DFT results

- Li2FeCuO4 in I-4m2, uniaxial strain ε = -1% along [001]: PBEsol average transverse strain 0.327 %
- colquiriite LiCAF, +0.75% (0001) biaxial strain: PET-OMat-S (machine-learned potential) mean atomic volume 12 Å³/atom [observed: unstrained LiCaAlF6 (P-31c): volume 11.63 Å³/atom (diffraction)]
- enargite-type copper thiophosphate: r2SCAN mean atomic volume 17 Å³/atom [observed: volume 17.52 Å³/atom (diffraction)]
- Al2AsSb in P3m1: SevenNet-0 (machine-learned potential) C44 21.76 GPa
- TiSiO4 (titanium orthosilicate) in P-6m2: PET-OMAD-S (machine-learned potential) mean atomic volume 21 Å³/atom
- ScB5N6 in P-62m: PBE+D3(BJ) electron band mass 0.65 mₑ
- TiTaGe2 in Pmm2: PBEsol unit-cell parameter a 2.959 Å, b-axis lattice constant 4.210 Å, c-axis lattice parameter 5.158 Å, ρ_calc 9.668 g/cm³, average nearest-neighbour interatomic distance 2.706 Å, shortest Ta–neighbor distance in the first coordination shell 2.726 Å
- Mg3Hf2O7 in Cmc2_1: r2SCAN mean atomic volume 11 Å³/atom
- low cristobalite (silica): PBE (remark: without LO-TO splitting) highest optical phonon frequency at Γ 1166 cm^-1 [observed: highest zone-centre phonon 1196 cm⁻¹ (powder, infrared spectroscopy)]
- ordered Ga0.5Al0.5P0.5As0.5 in R3m, -1% (11-20) biaxial strain: PBEsol unit-cell parameter a 3.910 Å, c-axis lattice parameter 19.08 Å, ρ_calc 3.962 g/cm³, average nearest-neighbour interatomic distance 2.370 Å, shortest Ga–neighbor distance in the first coordination shell 2.348 Å, maximum first-shell Ga–neighbour separation r_max 2.422 Å
- Zr2CrCN2 in P-3m1: PET-OMat-S (machine-learned potential) K0 242 GPa
- FePS3 (iron phosphorus trisulfide) in C2/m: rev-vdW-DF2+U net spin moment 0.8 μ_B/atom
- BaCd2CSe in P3m1, -1% (0001) biaxial strain: LDA strain energy per atom 1.599 meV atom⁻¹, average in-plane normal stress (+ tensile, − compressive) -1.173 GPa
- Na2SiO3 (sodium metasilicate) in Cmc2_1: PBE (remark: doubtful: it includes the strain energy of another functional's geometry) formation enthalpy -2.3 eV/atom [observed: formation enthalpy -1518.8 kJ/mol, or -2.6236 eV/atom (298 K)]
- C15 ZrW2, -3.6% (001) biaxial strain: EAM (force field) mean atomic volume 18 Å³/atom [observed: unstrained ZrW2 (Fd-3m): volume 18.36 Å³/atom (diffraction)]
- Nb2WVO8 in C2/m, -0.8% biaxial strain in the (100) plane: revPBE (remark: not the ground state) net spin moment 0.2 μ_B/atom
- cubic perovskite lanthanum aluminate, +2% (111) biaxial strain: PBE unit-cell parameter a 3.859 Å, ρ_calc 6.183 g/cm³, average nearest-neighbour interatomic distance 2.084 Å, shortest La–neighbor distance in the first coordination shell 2.703 Å, maximum first-shell La–neighbour separation r_max 2.755 Å, ε⊥ (normal to the (111) plane) -0.910 % [observed: unstrained LaAlO3 (perovskite, Pm-3m): a = 3.78 Å; unstrained LaAlO3 (rhombohedral perovskite, R-3c): density 6.51 g/cm³]
- KLaSn2O6 in P4/mmm: r2SCAN formation enthalpy -2.4 eV/atom
- ordered Cd0.5Zn0.5SnO3 in R3, +1% (0001) biaxial strain: PBE hole effective mass (harmonic mean over directions) 2.769 mₑ, strain energy per atom 2.160 meV atom⁻¹, average in-plane normal stress (+ tensile, − compressive) 2.986 GPa
- Zn4SO7 in F-43m: PET-MAD-S 1.6 (machine-learned potential) K0 142 GPa
- GaInO3 in R-3: PBEsol ρ_calc 6.942 g/cm³, average nearest-neighbour interatomic distance 1.986 Å, unit-cell parameter a 5.233 Å, c-axis lattice parameter 14.07 Å, mean distance d_avg of the 6 nearest atoms from the In site 2.186 Å
- PbSrTi2O6 in P4/mmm, under 5 GPa pressure: PBE hole effective mass (harmonic mean over directions) 0.498 mₑ
- PbSnO2, two-dimensional (2D) nanosheet, both in-plane lattice constants changed by +2%: PBE average nearest-neighbour interatomic distance 2.311 Å, vertical distance between the top and bottom atoms 2.330 Å, shortest Sn–neighbor distance in the first coordination shell 2.298 Å, maximum first-shell Sn–neighbour separation r_max 2.298 Å
- cubic CsPbBr3 in Pm-3m: HSE06 calculated smallest direct gap 2.338 eV
- ZrO2 (zirconia) in P4_2/nmc, uniaxial strain ε = +0.5% along [110]: rigid-ion Morse (force field) (remark: doubtful; without LO-TO splitting) highest optical phonon frequency at Γ 912 cm^-1 [observed: unstrained ZrO2 (tetragonal, P42/nmc): highest zone-centre phonon 648 cm⁻¹ (powder, Raman spectroscopy)]
- CdSnN2 in P3m1, at 3 GPa: PET-OMat-S (machine-learned potential) mean atomic volume 16 Å³/atom
- Ca2ZrPbO6 in P4/mmm: PBE mean atomic volume 15 Å³/atom
- ordered YTa0.5Nb0.5O4 in P-4m2, under biaxial strain of -1.5% in the (100) plane, other dimensions fixed: HSE06@PBE calculated smallest direct gap 4.358 eV
- ordered PbS0.25Se0.5Te0.25 in R3m, under biaxial strain of +1% in the (0001) plane, other dimensions fixed: PBE average nearest-neighbour interatomic distance 3.115 Å, shortest Se–neighbor distance in the first coordination shell 3.119 Å, maximum first-shell Se–neighbour separation r_max 3.144 Å
- ordered MnSe0.5Te0.5 in C222: r2SCAN net spin moment 0.0 μ_B/atom
- 2H-tin disulfide in P-3m1, +1% (0001) biaxial strain: PET-OMAD-S+D3(BJ) (machine-learned potential) softest optical mode frequency at q = 0 (negative if unstable) 207.8 cm^-1
- GeSi11 in P3m1: rev-vdW-DF2 calculated bandgap energy 0.4 eV